Calculated properties

Within DFT (LDA), Hf₂TiTe₆ (space group R3̄, No. 148) (remark: doubtful: it includes the strain energy of another functional's geometry) is found to have a ΔE_f of -0.75 eV per atom.

Within DFT (r2SCAN), the point defect V(Sc)⁰ in ScTiO (space group P4/nmm, No. 129) (24-atom cell) is found to have a mean outward NN displacement Δr around the defect of 0.116 angstrom and a maximum host-atom displacement of 0.199 angstrom.

Within DFT-PBEsol, Co3CuS8 (space group R-3) is found to have a cell parameter a of 7.736 angstrom and a c-axis length of 9.434 angstrom.

Within DFT-PBEsol, the Ni₄Cu (110) surface (space group I4/m, No. 87) (3.9 Å film) is found to have a density of states N(E) averaged over approximately E_F ± 0.2 eV of 1.882 states/eV per atom, a DOS spin polarization near E_F of -77.49 % and a maximum local spin moment of 0.742 μ_B.

Within DFT (r2SCAN), HfZr3O8 (space group C222) is found to have a cell parameter a of 5.669 angstrom, a lattice constant b of 10.66 angstrom and a c-axis length of 5.669 angstrom.

The point defect Sb(In)⁰ (site 6 of 8) in ordered InP₀.₆₂₅Sb₀.₃₇₅ (space group Pm, No. 6) (32-atom cell, from the pure elements) was studied in DFT (r2SCAN), where its ΔE_f equals 1.85 eV.

Within DFT (r2SCAN), the LuB₁₂ (001) surface (space group Fm3̄m, No. 225) (7.4 Å film) is found to have a specific surface energy of 4.04 J/m².

MgLaAg₂ (space group P6₃/mmc, No. 194) was studied in PET-OMat-S (machine-learned potential), where its ΔE_f equals -0.31 eV per atom.

ZrTi2Ni9 (space group C2/m) was studied in hybrid DFT (HSE06), where its density of states N(E) averaged over approximately E_F ± 0.4 eV equals 0.182 states/eV per atom.

Within hybrid DFT (HSE06), ZrMoTe₄ (space group Cm, No. 8) is found to have a density of states N(E) averaged over approximately E_F ± 0.2 eV of 0.280 states/eV per atom.

A neutral O vacancy in Sr2PtNiO6 (space group R-3) (40-atom cell) was studied in DFT (LDA), where its calculated energy gap between occupied and unoccupied states equals 0.000 eV.

Within HISS, In substituting for Ge (6-fold site) in Ta10Ge7 (space group P-31m) (1 in 14) is found to have a density of states N(E) averaged over approximately E_F ± 0.4 eV of 0.366 states/eV per atom.

Within SevenNet-0 (machine-learned potential), a neutral Fe vacancy in V6MoFe (space group Pm-3) (32-atom cell, from the pure elements) is found to have a ΔE_f of 2.36 eV.

Within MS-B86bl, the point defect Ag(Pb) in PbHgSSe (space group P3m1, No. 156) (1 in 9) (remark: doubtful: it includes the strain energy of another functional's geometry) is found to have a substitution energy of 1.47 eV.

Within MACE-MPA-0+D3(BJ) (machine-learned potential), MgZn₂InGaO₆ (space group Pm, No. 6) is found to have a Hill shear modulus of 43.12 GPa, a VRH Young's modulus of 117.2 GPa, a max. Γ phonon freq. (computed cell) of 750.9 1/cm, an enthalpy of mixing ΔH_mix from the R3m end members MgZn₂In₂O₆ and MgZn₂Ga₂O₆ of 1.536 meV atom⁻¹, a Poisson's ratio (Voigt–Reuss–Hill average) of 0.359 and a longitudinal sound velocity v_l (polycrystalline) of 6.016 km/s.

Within DFT-PBEsol, the point defect Ge(Al) (site 3 of 3) in ordered Sc₀.₅Al₀.₅N (space group C2/m, No. 12) (1 in 8) is found to have a substitution energy of 3.52 eV.

the MnPt₄Ni₅ (110) surface (space group P4/m, No. 83) (8.4 Å film) was studied in DFT-PBEsol (remark: doubtful: the result may have an error that comes from the set-up or the analysis), where its maximum local spin moment equals 3.205 μ_B.

Within DFT-PBEsol, the point defect Zn(Mg) (site 1 of 3) in Mg₃Cd₂HgTe₆ (space group Cm, No. 8) (1 in 9) is found to have a calculated largest eigenvalue gap in the neighborhood of the Fermi level of 0.956 eV and a calculated energy gap between occupied and unoccupied states of 0.956 eV.

Within rVV10, a free-standing 2D crystal of FeRhSe₂ (space group P4̄m2, No. 115) (1 layer) is found to have an E_vac − E_F of 4.18 eV.

The (100) surface of KSnH (space group Ama2) (11.7 Å film) was studied in DFT-PBEsol, where its IP equals 2.83 eV.

Within r²SCAN+D3(BJ)-ATM, the point defect Cu(Ir) in rutile-type IrO₂ (1 in 16) is found to have a substitution energy of 1.02 eV.

Within DFT-PBEsol, the Rh₄Cu (110) surface (space group I4/m, No. 87) (12.6 Å film) is found to have a density of states N(E) averaged over approximately E_F ± 0.2 eV of 1.347 states/eV per atom.

Within PET-OMat-S (machine-learned potential), the (010) surface of Al2AsSb (space group R-3m) (3.8 Å film) is found to have a specific surface energy of 0.35 J/m².

Li₃TaO₄ (space group C2/m, No. 12) was studied in r²SCAN+D3(BJ)-ATM, where its calculated largest eigenvalue gap in the neighborhood of the Fermi level equals 3.145 eV and its calculated energy gap between occupied and unoccupied states equals 3.145 eV. In experiments on Li3TaO4 (alloy, Fm-3m), the band gap is 4.65 eV.